{"compound": "Ba3SrC8", "space_group": "C2, #5", "system": "+3.6% [100]/[010] shear strain", "method": "r2SCAN meta-GGA", "remark": "without LO-TO splitting", "highest zone-center phonon frequency [cm-1]": 1908}
{"compound": "SnPtS2Te2", "space_group": "P3m1, #156", "system": "biaxially strained by -1% in the (0001) plane", "method": "optB88-vdW", "density of states within about 0.2 eV of the Fermi level [states/eV per atom]": 0.265}
{"compound": "CsLiSO4", "space_group": "F-43m, #216", "method": "DFT (PBEsol)", "bulk modulus [GPa]": 41}
{"compound": "Hg7Sn", "space_group": "Fm-3m, #225", "method": "GAM", "lowest optical phonon at the zone centre (negative if imaginary) [cm⁻¹]": 17.25}
{"compound": "Li2BaTiO4", "space_group": "I-42m, #121", "method": "r2SCAN meta-GGA", "volume [Å³/atom]": 13.3}
{"compound": "Ga4AlAs3Sb2", "space_group": "R3m, #160", "method": "HISS", "volume [Å³/atom]": 24.8}
{"compound": "In2AlAsSb2", "space_group": "P3m1", "system": "-1% biaxial strain in the (0001) plane", "method": "LC-ωPBE", "volume [Å³/atom]": 28.7}
{"compound": "wurtzite InAs", "space_group": "P63mc", "system": "+2% uniaxial strain along [11-20]", "method": "HISS", "computed band gap [eV]": 0.76, "experimental value": "InAs (wurtzite, P63mc): band gap = 0.44 eV (nanostructure, 300 K, polarized photocurrent spectroscopy)"}
{"compound": "La2NiZn", "space_group": "Amm2, #38", "system": "at a pressure of 1.5 GPa", "method": "HSE06 hybrid DFT", "remark": "without LO-TO splitting", "highest zone-center phonon frequency [cm-1]": 183}
{"compound": "ScZr4TaSi4", "space_group": "P4/m, #83", "method": "r²SCAN+SOC", "computed band gap [eV]": 0.00}
{"compound": "CdHg2ZnTe4", "space_group": "Amm2, #38", "method": "HSE06 hybrid DFT", "formation energy [eV/atom]": -0.43}
{"compound": "CoGe4", "space_group": "Ccce, #68", "method": "TM", "remark": "doubtful: it includes the strain energy of another functional's geometry", "formation energy [eV/atom]": -0.12}
{"compound": "Pt3Se4Te2", "space_group": "P3m1, #156", "method": "r²SCAN+D3(BJ)", "lattice constant a [Å]": 3.850, "lattice constant c [Å]": 15.35, "density [g/cm³]": 9.742, "mean distance to the nearest neighbour [Å]": 2.574, "shortest distance from Se to its first shell of neighbours [Å]": 2.542, "longest distance from Se to its first shell of neighbours [Å]": 2.568}
{"compound": "HfZrSe2Te2", "space_group": "P-3m1, #164", "method": "HSE06+D3(BJ)", "bulk modulus [GPa]": 38}
{"compound": "CdAl4P4Te", "space_group": "R3m", "system": "+2% uniaxial strain along [11-20]", "method": "HISS", "computed smallest direct gap [eV]": 1.907, "energy relative to the unstrained cell [meV/atom]": 3.223, "uniaxial stress, positive in tension [GPa]": 2.273}
{"compound": "AlGaN2", "space_group": "P-4m2, #115", "system": "m/n superlattice, m = 3, n = 3", "method": "HSE06 hybrid DFT", "computed band gap [eV]": 3.94}
{"compound": "CuZn2AlTe4", "space_group": "I-42m", "method": "DFT (PBEsol)", "remark": "without LO-TO splitting", "highest zone-center phonon frequency [cm-1]": 302}
{"compound": "AuGeTe4", "space_group": "C2/m", "system": "-2.4% biaxial strain in the (010) plane", "method": "DFT (PBEsol)", "computed band gap [eV]": 0.00}
{"compound": "PtGe", "space_group": "P213", "method": "DFT (PBEsol)", "remark": "without LO-TO splitting", "highest zone-center phonon frequency [cm-1]": 193}
{"compound": "In4SbAs5", "space_group": "Imm2, #44", "system": "keeping the In4GaAs5 lattice", "method": "SevenNet-l3i5 (machine-learned potential)", "lowest optical phonon at the zone centre (negative if imaginary) [cm⁻¹]": -39.48}
{"compound": "Hg6S5Se", "space_group": "P31m, #157", "system": "keeping the Cd6S5Se lattice", "method": "HSE12", "computed smallest direct gap [eV]": 0.729}
{"compound": "Sc2TaAsO8", "space_group": "Cmmm", "method": "AM05", "computed band gap [eV]": 1.25}
{"compound": "Sn2Te3", "space_group": "P-3m1, #164", "method": "HSE06 hybrid DFT", "computed band gap [eV]": 0.00}
{"compound": "BaNiRhGe2", "space_group": "I-4m2, #119", "method": "DFT (PBEsol)", "volume [Å³/atom]": 20.1}